Calculated properties

- HgIn2S2Se2 (space group F-43m): QSGW with the vertex vertex-corrected QSGW band gap 0.96 eV, minimum direct band gap from QSGW with vertex corrections 1.15 eV
- chalcopyrite CdSiAs2 (space group I-42d): QSGW with the vertex vertex-corrected QSGW band gap 1.55 eV, minimum direct band gap from QSGW with vertex corrections 1.55 eV [experiment: band gap 1.55 eV, band gap 1.55 eV (chalcopyrite, 298 K, direct)]